Simulation summary

Crystal, Symmetry, System, Method, Remark, Result, measured
layered hexagonal AlN, P63/mmc, "(11-20) surface, 16.5 Å film", PBEsol, -, EA 2.54 eV, AlN (P63mc): electron affinity = 1.9 eV
Fe2Mn, "P-3m1, trigonal", -, PBEsol, -, theoretical band gap 0.00 eV, -
SbSI, "Pnma, orthorhombic", "substitutional Se on the I site, 1 in 8", PBE+D3(BJ), -, a 8.402 Å; lattice parameter b 4.034 Å; cell parameter along the c axis 10.01 Å; ⟨d⟩ from the doped site to its 2 NNs 2.775 Å; volumetric strain based on volume per atom -1.818 %, -
HfPtS4, P2/m, "sheet, 2 layers", PBE+D3(BJ), -, EA 5.11 eV, -
LiSbTe2, P-3m1, -, PBEsol, -, a 4.265 Å; cell parameter along the c axis 6.970 Å; ρ 5.806 g/cm^3; average nearest-neighbour interatomic distance 2.992 Å; minimum distance between any two atoms 2.967 Å, -
SnSiC2, "P3m1, trigonal", "neutral interstitial C, 36-atom cell", AM05, -, cell spin magnetic moment 2 μB; maximum local spin moment 0.344 μB, -
Bi2OS2, "P4/nmm, tetragonal", "isolated sheet, 1 layer", PBE+D3(BJ), -, cleavage energy 0.71 J/m^2, -
GaMg2Be9, "P-62m, hexagonal", -, LDA, doubtful: it includes the strain energy of another functional's geometry, mixing energy relative to Be3Mg and Be3Ga in the P-6m2 structure -58.05 meV per atom, -
YLaO3(11-20) surface, "P3m1, trigonal", 7.6 Å film, PET-MAD-S 1.6 (machine-learned potential), -, specific surface energy 1.15 J/m^2, -
Si2CN4(100) surface, "Aea2, orthorhombic", 8.3 Å film, PBE, -, average nearest-neighbour interatomic distance 1.482 Å; film thickness measured between the outermost atomic centers 6.820 Å; minimum distance between any two atoms 1.201 Å, -
ZrSiN2O(010) surface, "Cc, monoclinic", 11.5 Å film, PBE, -, specific surface energy 1.45 J/m^2, -
HfTiO4, Pmmm, -, SCAN, -, theoretical band gap 2.28 eV, "HfTiO4 (orthorhombic, Pbcn): optical gap = 3.42 eV (film, as deposited, indirect allowed transition, XPS Hf:Ti 0.48:0.52, optical absorption)"
ZrSnSe4, P-3m1, "In substituting for Sn, 1 in 4", HSE06, -, theoretical largest E_g near the Fermi energy 0.785 eV; maximum local spin moment 0.125 μB, -
NiTiSi(001) surface, "P4/nmm, tetragonal", 18.6 Å film, PBE, -, electronic density of states near the Fermi level (within about 0.2 eV) 0.543 states/eV per atom, -
Ga3NPAs(010) surface, "Cm, monoclinic", 7.3 Å film, PBEsol, -, ionisation energy 5.37 eV, -
ZnCdSeTe, "R3m, rhombohedral", "neutral Te-on-Se antisite, 28-atom cell, from the pure elements", PBE, -, defect formation enthalpy ΔH_f 0.48 eV, -
BiNaF4, "R-3m, rhombohedral", "substitutional Cd on the Bi site, 1 in 4", BLYP, -, theoretical largest E_g near the Fermi energy 4.754 eV; theoretical E_gap (HOMO-LUMO) 0.000 eV, -
α-Ti, P63/mmc, "neutral Ti vacancy, 36-atom cell, from the pure elements", PET-OMAD-S (machine-learned potential), -, defect formation enthalpy ΔH_f 2.02 eV, Ti (P63/mmc): vacancy formation energy = 1.27 eV
Al2AsBi(11-20) surface, "P3m1, trigonal", 8.5 Å film, MACE-MPA-0 (machine-learned potential), -, specific surface energy 0.30 J/m^2, -
Cs2SiF6, Fm-3m, "Sb substituting for Si, 1 in 4", r2SCAN, -, cell spin magnetic moment 1 μB; maximum local spin moment 0.166 μB, -
P, -, "Sb substituting for P in a sheet, 1 in 32", r2SCAN, doubtful, ionisation energy 6.35 eV, -
NiPdPt2Co4O8, C2/m, -, HSEsol, -, theoretical band gap 0.00 eV, -
GeSiO4, "Cmmm, orthorhombic", -, HSE06@PBE, -, theoretical band gap 5.05 eV, -
InGaP2, Cm, -, r2SCAN+rVV10, -, theoretical band gap 1.45 eV, InGaP2 (phase not stated): band gap = 1.83 eV (p-type layer in tandem cell)
Mo2S3Se, "P21/m, monoclinic", "isolated sheet, 3 layers", rev-vdW-DF2, -, theoretical band gap 0.95 eV, "Mo2S3Se (alloy, P63/mmc): optical gap = 1.79 eV (1 layer, photoluminescence)"
Mo4S3Te5, "Pm, monoclinic", -, rev-vdW-DF2, -, a 5.854 Å; lattice parameter b 3.394 Å; cell parameter along the c axis 13.75 Å, -
SnHf2S6, -, "neutral S vacancy (next to 3 Hf) in a sheet, 27-atom cell", PBEsol, doubtful, vacuum work function 5.20 eV, -
W2NbSi6, "C2/m, monoclinic", -, LDA, -, electronic density of states near the Fermi level (within about 0.2 eV) 0.274 states/eV per atom, -
α-WO3(100) surface, "P4/ncc, tetragonal", 13.2 Å film, PET-OMat-S (machine-learned potential), -, specific surface energy 0.94 J/m^2, -
V2CP MAX phase, P63/mmc, -, PBE, -, electronic density of states near the Fermi level (within about 0.4 eV) 0.457 states/eV per atom, -
AlLaGe(110) surface, "I41md, tetragonal", 7.7 Å film, PBEsol, -, electronic density of states near the Fermi level (within about 0.2 eV) 0.503 states/eV per atom, -
LaLuY2O6, Cm, -, r2SCAN, -, ρ 6.934 g/cm^3; average nearest-neighbour interatomic distance 2.258 Å; a 13.35 Å; lattice parameter b 3.646 Å; cell parameter along the c axis 6.553 Å; angle between the a and c axes of the conventional cell 118.0 °, -